Computed values

When Be1 Cu2 Si1 Te4 in I-42m is calculated with an optimally tuned hybrid (PBE-based), the short-range HFX fraction α_SR (tuned) is 31.0 % and the Wannier spread Ω of the orbital used for tuning is 3.06 Å².

As measured, LaNbO4 (monoclinic fergusonite, C2/c) has a band gap of 4.35 eV (powder, UV-vis diffuse reflectance). We ran DFT-HSE06 on LaNbO4 in I41/a and found that its calculated band-gap energy is 5.88 eV.

When Co5Rh in Cm is calculated with DFT-PBEsol, the density ρ is 9.96 g/cm^3, the formation energy ΔE_cp relative to the most competing phases is 35 meV/atom and the N(E_F) is 1.00 per eV per atom.

Experiment gives CoGa2O4 (Fd-3m) a band gap of 3.55 eV (spinel). When spinel CoGa2O4 is calculated with DFT-HSE06, the calculated smallest valence-to-conduction band separation at the same k-point is 3.74 eV and the calculated energy gap including spin-orbit interaction is 3.57 eV.

When Ta2N (P63/mmc) is measured, the Young's modulus is 400 GPa (film, vacuum annealed at 600 C, on sapphire, nanoindentation). When beta-Ta2N is calculated with DFT-r2SCAN, the modulus of elasticity in shear is 162 GPa and the E is 413 GPa.

We ran DD-r2SCANH on F1 Nd1 Te1 in P4/nmm (remark: 4f levels left out) and found that its calculated band-gap energy is 1.39 eV.

We ran DFT-PBEsol on the (001) surface plane of shirokshinite (KNaMg2Si4O10F2) and found that its surface energy γ is 0.17 J m⁻².

We ran Boltzmann equation in r2SCAN+rVV10 on Cd1 Cu2 S3 Se1 Sn1 in Cm and found that its Wigner coherence term as a fraction of the total lattice thermal conductivity at 300 K (r2SCAN, Boltzmann transport) is 1.99 %, its ratio of maximum to minimum directional lattice thermal conductivity at 300 K from the Boltzmann transport equation with the r2SCAN functional is 1.27, its lattice thermal conductivity along the least conductive direction at 300 K (BTE, r2SCAN) is 4.60 W/(m·K), its r2SCAN BTE mode-averaged phonon linewidth normalized by frequency at 300 K is 2.93 % and its direction-averaged lattice thermal conductivity κ_L at 300 K from dispersion-corrected r2SCAN is 5.17 W/(m·K).

When copper zinc aluminum telluride (CuZn2AlTe4) in I-42m is calculated with Boltzmann equation in r2SCAN, the Wigner coherence term as a fraction of the total lattice thermal conductivity at 300 K (r2SCAN, Boltzmann transport) is 0.90 %, the κ_L,max/κ_L,min (r2SCAN, 300 K) is 1.01, the smallest principal value of the lattice thermal conductivity tensor at 300 K calculated with the r²SCAN functional is 11.22 W/(m·K), the mean fractional phonon linewidth ⟨Γ/ω⟩ at T = 300 K from r²SCAN is 1.0 % and the directionally averaged lattice thermal conductivity κ_L at 300 K from the r2SCAN phonon BTE is 11.26 W/(m·K).

We ran isotropic Eliashberg theory in r2SCAN on yttrium thorium arsenide (Y4ThAs5) in Immm and found that its isotropic Eliashberg T_c is 0.0 K.

We ran DD-RSH-CAM with spin-orbit coupling on Sb1 Si1 Te3 in R-3 and found that its calculated energy by which the lowest direct gap exceeds the band gap with the DD-RSH-CAM functional is 0.03 eV.

When thallium mercury sulfide (Tl2Hg3S4) in C2/c is calculated with DFT-HSE06, the n-channel DIBL coefficient is 84 mV/V, the channel electron mobility in the transport direction is 34.7 cm² V⁻¹ s⁻¹, the 1/τ_POP of channel electrons is 129.8 per ps and the inverse subthreshold slope of the n-channel FET is 76 mV per decade.

When lanthanum gallium telluride (LaGaTe2) in P2_1/m is calculated with r2SCAN+rVV10, the κ_lat along the a axis at 300 K from the phonon Boltzmann equation in r2SCAN is 1.06 W/(m·K), the BTE-calculated b-direction phonon thermal conductivity κ_ph at 300 K in r2SCAN is 0.99 W/(m·K), the c-axis phonon thermal conductivity κ_ph at T = 300 K (Boltzmann transport equation, r²SCAN meta-GGA) is 1.06 W/(m·K), the phonon MFP at 50% of cumulative κ_L at 300 K from the Boltzmann transport equation with r2SCAN is 29.7 nm, the average LTC at 300 K excluding isotope scattering, from r2SCAN Boltzmann transport calculations is 1.04 W/(m·K) and the r2SCAN BTE 4ph share of heat-carrying phonon scattering at T = 300 K is 25.4 %.

In experiments on HfB2 (P6/mmm), the density is 11.2 g/cm³ (hexagonal, theoretical density) and the cohesive energy is 7.24 eV per atom (hexagonal, atomization energy from thermochemical data at 298 K). We ran r2SCAN+rVV10 on AlB2-type HfB2 in P6/mmm and found that its density ρ is 11.27 g/cm^3, its formation energy ΔE_cp relative to the most competing phases is -276 meV/atom, its atomisation energy per atom is 7.53 eV per atom and its N(E_F) is 0.09 per eV per atom.

When CaSn4Te5 in R-3m (temperature: 300) is calculated with Boltzmann equation in r2SCAN+rVV10, the directionally averaged lattice thermal conductivity κ_L at 300 K from the r2SCAN phonon BTE is 1.08 W/(m·K), the minimum over directions of the lattice thermal conductivity (LTC) at 300 K using r²SCAN with a dispersion correction is 0.94 W/(m·K), the lattice thermal conductivity anisotropy κ_max/κ_min at 300 K (dispersion-corrected r2SCAN) is 1.21, the average frequency-normalised phonon broadening at 300 K from r2SCAN including dispersion interactions is 4.4 % and the Wigner coherence term as a fraction of the total lattice thermal conductivity at 300 K (r2SCAN, Boltzmann transport) is 32.34 %.

When Heusler Co2TaAl is calculated with DFT-r2SCAN, the bulk modulus B is 215 GPa.

We ran DFT-r2SCAN on C1 Lu3 O2 in C2/c and found that its ω_log (r2SCAN) is 30.4 meV, its defect-free London length λ_L with the r2SCAN functional is 46 nm, its clean-limit coherence length (r2SCAN) is 8595 nm and its λ⟨ω²⟩ (r2SCAN) is 540 meV².

We ran DFT-r2SCAN on yttrium nickel antimonide (Y5Ni2Sb) in I4/mcm and found that its volume is 24.4 Å3/atom.

We ran DFT-r2SCAN on As3 Cu2 Gd2 O1 in P2_1/m and found that its ΔH_f is -1.39 eV per atom.

We ran r2SCAN+U on zinc manganese sulfide (Zn3MnS4) in P3m1 and found that its net magnetization is 0.00 μB/atom.

We ran strained cells' levels (r2SCAN, without spin-orbit coupling) on mercury cadmium sulfide (HgCd2S3) in Cmc2_1 (temperature: 300, bands: hse06, carriers: holes, doping: 19) and found that its hole deformation potential Ξ_h is 2.1 eV.

We ran r2SCAN+rVV10 on the (0001) surface plane of lead bismuth telluride (PbBi2Te4) in R-3m and found that its surface energy γ is 0.15 J m⁻².

When magnesium zinc telluride (MgZn4Te5) in P3m1 is calculated with DD-r2SCANH with spin-orbit coupling, the calculated band-gap energy is 2.34 eV.

We ran r2SCAN+rVV10 on BaAu2SiS4 in I222 and found that its volume is 24.0 Å3/atom.